Computed values

CuO$_{6}$V$_{2}$ (P$\bar{1}$, triclinic), element: O
functional: r2SCAN+U
energy of a vacancy of O in a face: 2.35 eV

CeHf$_{6}$N$_{3}$O$_{9}$ (P1, triclinic)
functional: r²SCAN
remark: the magnetic order is undecided
largest atomic moment: 0.89 μB
magnetisation: 0.05 T
lead of parallel spins over the best other order: 0.0 meV per magnetic atom

C$_{3}$NSc$_{2}$W$_{2}$ (R$\bar{3}$m, rhombohedral)
functional: r²SCAN
density: 9.70 g/cm³
energy above competing phases: 79 meV/atom
cohesive energy: 7.20 eV/atom
states at Fermi level: 0.34 per eV per atom

BiGaO$_{7}$Y$_{2}$ (P$\bar{1}$, triclinic), element: O
functional: r²SCAN
energy of a vacancy of O in a face: -0.06 eV

MgO$_{6}$V$_{2}$ (P$\bar{3}$, trigonal)
functional: r2SCANh
calculated band gap: 3.85 eV

Fe$_{3}$Zr(0001) (R$\bar{3}$m, rhombohedral)
functional: r²SCAN
surface energy: 2.33 J/m²

PtZn$_{3}$(201) (Cm, monoclinic)
functional: r²SCAN
surface energy: 1.27 J/m²

AsCaPd (I4$_{1}$md, tetragonal)
functional: r2SCAN+rVV10
magnetic moment: 0.00 μB per atom

Tm2GeO5 (P21/c)
functional: HSE
remark: 4f levels left out
calculated band gap: 5.63 eV

cobalt blue (Al$_{2}$CoO$_{4}$)
functional: HSE
calculated band gap: 5.10 eV
measured: Al2CoO4 (Fd-3m): band gap 3.9 eV (powder, nanostructure, diffuse reflectance)

Hf6Ta3Sn4C6 (P-3m1), (0001) surface
functional: GGA-PBEsol
surface energy: 0.58 J/m²

Lu$_{15}$MoO$_{48}$W$_{8}$ (P1, triclinic)
functional: HSEsol
remark: the magnetic order is undecided
magnetic moment: 0.04 μB per atom

Ag$_{6}$O$_{8}$Re$_{2}$SeTe (P2$_{1}$, monoclinic)
functional: r²SCAN
density: 5.81 g/cm³
energy above competing phases: 60 meV/atom
cohesive energy: 4.22 eV/atom

WMo2Te6 (Cmcm), (001) surface, against: TiO2
functional: r2SCAN+rVV10
semilocal ionisation energy: 4.92 eV
semilocal electron affinity: 4.00 eV

Al$_{7}$InMn$_{3}$SrTe$_{16}$ (P1, triclinic)
functional: r²SCAN
largest atomic moment: 4.41 μB
magnetisation: 0.00 T
lead of parallel spins over the best other order: -5 meV per magnetic atom

Au$_{2}$C$_{2}$Ta$_{3}$(0001) (R$\bar{3}$m, rhombohedral)
functional: r²SCAN
remark: on (0001), next to Au
barrier to splitting adsorbed H2O in r2SCAN: 1.53 eV
barrier to splitting gaseous H2O in r2SCAN: 1.23 eV
energy of H2O's fragments side by side in r2SCAN: 0.70 eV
transition-state energy for splitting H2O in r2SCAN: 1.23 eV

AlBaBi$_{2}$Ca$_{5}$O$_{6}$Y (Cmcm, orthorhombic)
functional: r²SCAN
density: 4.74 g/cm³
energy above competing phases: 42 meV/atom
cohesive energy: 5.28 eV/atom

Sb$_{2}$Te$_{3}$ (P2$_{1}$/c, monoclinic)
functional: r2SCAN+rVV10
density: 6.15 g/cm³
energy above competing phases: 43 meV/atom
cohesive energy: 2.71 eV/atom
measured: Sb2Te3 (R-3m): density 6.5 g/cm³ (300 K), cohesive energy 2.53 eV per atom (heats of formation)

Yb6Nb34C39 (I4/m)
functional: r²SCAN
magnetic moment: 0.00 μB per atom

CuGa$_{2}$O$_{6}$P (C2/c, monoclinic), gap: HSE06, wavelength: 589, thickness: 500
functional: an independent-particle absorption spectrum (r2SCAN, shifted to HSE06's gap)
calculated height of the onset of absorption above the band gap: 1.75 eV
refractive index at 589 nm: 1.55
birefringence at 589 nm: 0.113

C11b MoSi$_{2}$
functional: r²SCAN
density: 6.30 g/cm³
energy above competing phases: -147 meV/atom
cohesive energy: 5.45 eV/atom
states at Fermi level: 0.07 per eV per atom
measured: density 6310 kg/m³, or 6.31 g/cm³ (294 K)

Ba$_{7}$Bi$_{2}$O$_{25}$V$_{6}$ (P1, triclinic)
functional: r²SCAN
shear modulus: 31 GPa
Young's modulus: 81 GPa

InNZr$_{4}$ (P2/m, monoclinic)
functional: r²SCAN
volume: 19.6 Å³ per atom

wollastonite (CaO$_{3}$Si) (P$\bar{1}$, triclinic), hydrogen at an interstitial site
functional: derived from HSE06, and from the study of a defect (r2SCAN, against HSE06's band edges)
formation energy of H⁺ at hydrogen's donor level: 2.19 eV

Ba$_{2}$F$_{6}$Mg (I4/mmm, tetragonal)
functional: r²SCAN
calculated band gap: 7.63 eV

Re3TcGa2Al2Si4 (P4mm)
functional: r²SCAN
electronic permittivity by r2SCAN: 17.77

CuIn$_{15}$O$_{24}$ (R$\bar{3}$, rhombohedral)
functional: r²SCAN
remark: the magnetic order is undecided
magnetic moment: 0.05 μB per atom

Ca2CrTc2O12 (C2/c)
functional: r²SCAN
volume: 13.9 Å³ per atom

H$_{2}$LaNa$_{3}$O$_{2}$ (Pmma, orthorhombic)
functional: r²SCAN
bulk modulus: 45 GPa

BaHfN$_{5}$Ti$_{3}$(010) (Cmcm, orthorhombic)
functional: r²SCAN
work function: 1.79 eV

BiIn$_{15}$La$_{15}$O$_{48}$Tl (P1, triclinic)
functional: HSE
volume: 14.1 Å³ per atom

Hf10PdC8S4 (P2/m)
functional: r²SCAN
remark: the magnetic order is undecided
magnetic moment: 0.00 μB per atom